Simulation summary

With PET-OMat-S (machine-learned potential), we obtain for Mg2STe (space group P3m1) a cell volume per atom of 28.4 Å³/atom. With PBEsol, we obtain for YSc₂AlN₄ (space group #10) (uniaxially strained by -3% along [010]) a cell volume per atom of 11.2 Å³/atom. With r2SCAN, we obtain for In₆Sb₅N (space group #157) a cell volume per atom of 30.9 Å³/atom. Calculations on Ge₂SSe (space group #129) with PBEsol yield a cell volume per atom of 20.2 Å³/atom. With GFN1-xTB (tight binding), we obtain for CoNi₂Si₆ (space group #71) (+3% (001) biaxial strain) a cell volume per atom of 14.7 Å³/atom. In experiments on unstrained WSnO4 (Pnna), the volume is 13.65 Å³/atom (diffraction). Calculations on WSnO₄ (space group #123) (+2.4% (110) biaxial strain) with PBE yield a cell volume per atom of 11.3 Å³/atom. With PET-MAD-S 1.6 (machine-learned potential), we obtain for Sc2GeHfO7 (space group Cm) (+2% biaxial strain in the (001) plane) a cell volume per atom of 13.8 Å³/atom. Calculations on Ni₂Cl₃Br (space group #12) (+1% (001) biaxial strain) with rev-vdW-DF2 yield a cell volume per atom of 20.8 Å³/atom. With SevenNet-0 (machine-learned potential), we obtain for Co₄HfZrSi₄ (space group #12) (uniaxially strained by -2% along [100]) a cell volume per atom of 13.4 Å³/atom. Calculations on Pr₃Co₃Ga (space group #63) with PBE yield a cell volume per atom of 20.9 Å³/atom. With PBE+D3(BJ), we obtain for zinc-blende AlP (space group F-43m) a cell volume per atom of 20.2 Å³/atom. Calculations on LaThW₂B₈ (space group #38) (+1.5% (001) biaxial strain) with r2SCAN yield a cell volume per atom of 11.7 Å³/atom. With r2SCAN, we obtain for Sr₂HfRuO₆ (space group #127) (+2% (001) biaxial strain) a cell volume per atom of 13.1 Å³/atom. With PBEsol, we obtain for Ti5Al2C3 (space group R-3m) (+1% biaxial strain in the (10-10) plane) a cell volume per atom of 13.1 Å³/atom. Calculations on Pb₃ZrTi₂O₉ (space group #25) (+2% (001) biaxial strain) with SevenNet-0+D3(BJ) (machine-learned potential) yield a cell volume per atom of 13.8 Å³/atom. Calculations on Sc2InN3 (space group I4/mmm) (-1.5% biaxial strain in the (001) plane) with PBE yield a cell volume per atom of 11.9 Å³/atom.